First-principles data

Q: What does SevenNet-0 (machine-learned potential) give for trigonal BaSi2 (space group P-3m1) (ε_biax = +1.5% in the (10-10) plane, all other strains zero)?
A: The softest optical mode frequency at q = 0 (negative if unstable) is 75.37 cm-1.

Q: What does HSE12 give for ZnAgPt2 (space group Pmm2)?
A: The calculated band gap is 0.00 eV.

Q: What does LDA give for AgAuPbO2 (space group C2/c) (remark: doubtful: it includes the strain energy of another functional's geometry)?
A: The enthalpy of formation is -0.60 eV per atom.

Task: estimate the optB88-vdW result for Lu3TaN4 (space group Cmmm).
Answer: near-Fermi-level density of states (DOS, window half-width ≈ 0.2 eV) 0.223 states/eV per atom

Q: What does DD-RSH-CAM+SOC give for Ca2ThS4 (space group Cmmm)?
A: The calculated minimum vertical band gap is 4.172 eV.

Task: estimate the r2SCAN result for Al3ZnTi3Si2 (space group P-62m).
Answer: calculated density 4.269 g cm⁻³, ⟨d_NN⟩ 2.532 Å, a-axis lattice constant 6.624 Å, lattice constant c 3.543 Å and average distance from the Ti site to its 11 nearest neighbors 2.801 Å

Task: estimate the LDA result for AgVZr (space group P4/nmm) (pressure: 2.5 GPa).
Answer: calculated band gap 0.00 eV

Q: What does r2SCAN give for TlK2RbBr4 (space group P2/m) (ε_biax = +3.6% in the (001) plane, all other strains zero)?
A: The E_strained − E_unstrained is 9.726 meV per atom and the mean in-plane stress σ_∥ (positive = tensile) is 1.061 GPa.

Task: estimate the r²SCAN+SOC result for PtAuTiMg (space group F-43m).
Answer: enthalpy of formation -0.70 eV per atom

Task: estimate the HSE06 result for InPO4 (space group Cmmm).
Answer: volume 9.9 A^3/atom
When InPO4 (Cmcm) is measured, the volume is 11.75 Å³/atom (diffraction).

Task: estimate the HSE06 result for BaSrPBr (space group R3m).
Answer: calculated band gap 2.39 eV

Q: What does PBEsol give for Zn2CaSrSi2 (space group P-3m1) (remark: without LO-TO splitting)?
A: The top zone-centre optical mode is 311 cm-1.

Q: What does PBEsol give for CuSiP2 (space group P-4m2)?
A: The calculated band gap is 0.00 eV.

Q: What does PBEsol give for SiSn (space group P6_3mc)?
A: The softest optical mode frequency at q = 0 (negative if unstable) is 34.77 cm-1.

Q: What does PBEsol give for Cu2Ni3Y (space group P6/mmm) (+1.5% isotropic strain within the (0001) plane)?
A: The near-Fermi-level density of states (DOS, window half-width ≈ 0.2 eV) is 0.718 states/eV per atom, the E_strained − E_unstrained is 5.112 meV per atom and the mean in-plane stress σ_∥ (positive = tensile) is 3.967 GPa.

Q: What does HSE06 give for Ru2CaAs2 (space group I4/mmm)?
A: The calculated band gap is 0.00 eV.

Q: What does HSE06 give for LaSi2 (space group P6/mmm) (remark: doubtful: it includes the strain energy of another functional's geometry)?
A: The enthalpy of formation is -0.66 eV per atom.
Measurements on LaSi2 (I41/amd) find a formation enthalpy of -44.4 kcal/mol (298 K).

Q: What does MACE-MPA-0 (machine-learned potential) give for Tl4SbPBi2 (space group I-4)?
A: The volume is 37.0 A^3/atom.

Task: estimate the HSE06 result for RbPBr6 (space group C2/m) (+1.5% isotropic strain within the (001) plane).
Answer: maximum distance from Br to its first-shell neighbors 2.357 Å and lattice strain perpendicular to the (001) planes -0.445 %

Q: What does BEEF-vdW give for In2NP (space group P3m1) (pressure: 1.5 GPa) (remark: without LO-TO splitting)?
A: The top zone-centre optical mode is 509 cm-1.

Task: estimate the PET-OMat-S+D3(BJ) (machine-learned potential) result for GaIn3Se2S2 (space group R3m) (under uniaxial strain of +1.5% in the [11-20] direction).
Answer: softest optical mode frequency at q = 0 (negative if unstable) 20.44 cm-1

Q: What does HSE06+D3 give for SO2 (space group Aea2) (pressure: 1 GPa) (remark: doubtful: two programs disagree under rVV10)?
A: The volumetric change is -9.905 %.

Task: estimate the HSE06 result for InTeS (space group Cmcm) (at 1.5 GPa).
Answer: softest optical mode frequency at q = 0 (negative if unstable) -54.68 cm-1

Task: estimate the HSE06 result for AlGaZnS2O2 (space group C2) (+1% isotropic strain within the (001) plane).
Answer: calculated minimum vertical band gap 2.795 eV, E_strained − E_unstrained 1.722 meV per atom and mean in-plane stress σ_∥ (positive = tensile) 1.634 GPa

Task: estimate the LDA result for Sn2CdI6 (space group C2/m).
Answer: volume 37.1 A^3/atom

Q: What does r2SCAN give for RuMoZr (space group I4mm)?
A: The electron-phonon resistivity at 300 K is 30.6 μΩ cm.

Task: estimate the HSE06 result for w-BN (space group P6_3mc) (under uniaxial strain of -2.4% in the [1-100] direction).
Answer: calculated minimum vertical band gap 9.867 eV
When BN (hexagonal (h-BN), P63/mmc) is measured, the smallest direct gap is 6.45 eV (film, doped, 300 K, photocurrent excitation spectroscopy).

Q: What does HSE06 give for VAlGaInAs4 (space group Pm) (under uniaxial strain of +2.4% in the [100] direction)?
A: The volume is 24.8 A^3/atom.

Q: What does LDA give for InNi9Sb2 (space group P-3m1)?
A: The near-Fermi-level density of states (DOS, window half-width ≈ 0.4 eV) is 0.668 states/eV per atom.

Task: estimate the r2SCAN result for In2Pd (space group I4/mcm) (remark: doubtful).
Answer: near-Fermi-level density of states (DOS, window half-width ≈ 0.2 eV) 0.354 states/eV per atom

Task: estimate the r²SCAN+D3(BJ) result for PtPdTiZrSi2 (space group I2_12_12_1) (remark: doubtful).
Answer: CBM effective mass 1.27 m0

Task: estimate the SevenNet-0 (machine-learned potential) result for Nb2TiWC4 (space group Pmm2).
Answer: volume 11.2 A^3/atom